First-principles data

HSE06@PBE run on GeSiO4 (space group P-421m) finished: theoretical Eg^dir = 4.552 eV
HSE06@PBE run on ZrSiC2 (space group P6_3mc, No. 186) finished: theoretical Eg^dir = 1.413 eV
DFT (PBE) run on ordered Si0.5Ge0.5 (11-20) (space group P3m1, No. 156), 4.0 Å slab, dangling bonds saturated with H finished: theoretical Eg^dir = 2.070 eV
HSE03 run on 4H-silicon carbide finished: theoretical Eg^dir = 4.167 eV [experiment: SiC (cubic, F-43m): smallest direct gap = 6.0 eV (300 K)]
HSE06@PBE run on LiCaP (space group P-62m), (10-10) surface, 12.0 Å film finished: theoretical Eg^dir = 1.571 eV
DFT (PBEsol) run on antifluorite magnesium stannide (111) (space group Fm-3m, No. 225), t_film = 15.7 Å finished: theoretical Eg^dir = 0.817 eV [experiment: bulk Mg2Sn (Fm-3m): smallest direct gap = 1.2 eV]
HSE06 hybrid DFT run on cuprite (cuprous oxide), (111) slab, t_film = 7.4 Å finished: theoretical Eg^dir = 1.914 eV [experiment: bulk Cu2O (cuprite, Pn-3m): band gap = 2.1 eV]
DFT (PBE) run on InGa2Al2As5 (space group Cm, No. 8) finished: theoretical Eg^dir = 0.547 eV
DFT (PBE) run on Mg4ZnO5 (space group C2/m), (100) surface, 17.2 Å film finished: theoretical Eg^dir = 0.214 eV
PBE0@PBE run on zinc-blende gallium nitride (110), t_film = 4.8 Å finished: theoretical Eg^dir = 3.357 eV [experiment: bulk GaN (zincblende, F-43m): band gap = 3.3 eV (0 K, direct)]
PBEsol+D3(BJ) run on alpha-lithium aluminate (11-20), t_film = 4.2 Å finished: theoretical Eg^dir = 2.478 eV
PBE+D3(BJ) run on ordered Cd0.25Zn0.75S (11-20) (space group P3m1, No. 156), t_film = 9.8 Å finished: theoretical Eg^dir = 2.430 eV [experiment: Cd0.25Zn0.75S (alloy, P63mc): band gap = 3.2 eV (film, optical absorption)]
DFT-LDA run on WMo2S6 (space group Cm), sheet, 2 layers finished: theoretical Eg^dir = 1.530 eV
PBE0@PBE run on NaGaSe2 (space group I4/mcm), (101) surface, 4.9 Å film finished: theoretical Eg^dir = 3.438 eV
DFT-LDA run on rutile-type silica (001), t_film = 6.7 Å finished: theoretical Eg^dir = 2.510 eV [experiment: bulk SiO2 (P42/mnm): optical gap = 8.75 eV (single crystal, 290 K, optical absorption threshold)]
DFT-LDA run on tin monoxide (space group Pnma, No. 62), freestanding sheet, layer count 2 finished: theoretical Eg^dir = 2.371 eV [experiment: bulk SnO (P4/nmm): smallest direct gap = 2.27 eV]
HSEsol run on zinc-blende indium phosphide (110) (space group F-43m, No. 216), t_film = 10.4 Å finished: theoretical Eg^dir = 1.846 eV [experiment: bulk InP (zinc blende, F-43m): band gap = 1.34 eV (300 K)]
HSE06@PBE run on Li3AlGa2O6 (space group C2/m, No. 12) finished: theoretical Eg^dir = 3.538 eV
HSE06@PBE run on β-Ge3N4 (space group P63/m), (0001) surface, 7.7 Å film finished: theoretical Eg^dir = 2.061 eV
HSE06@PBE run on Li2NbBiO6 (space group R-3, No. 148) finished: theoretical Eg^dir = 2.814 eV
B3LYP run on Mg3Zn2O5 (space group I4/mmm), (110) surface, 6.4 Å film finished: theoretical Eg^dir = 4.550 eV
SCAN run on yttrium fluoride (010) (space group Pnma, No. 62), t_film = 10.4 Å finished: theoretical Eg^dir = 7.885 eV
HSE06@PBE run on Al6As4SbP (010) (space group Cm, No. 8), t_film = 18.4 Å finished: theoretical Eg^dir = 1.884 eV
HSE06 hybrid DFT run on antifluorite magnesium silicide (110), t_film = 9.0 Å finished: theoretical Eg^dir = 1.078 eV [experiment: bulk Mg2Si (antifluorite, Fm-3m): smallest direct gap = 2.27 eV (E0 transition at k = 0, tentative assignment, electroreflectance)]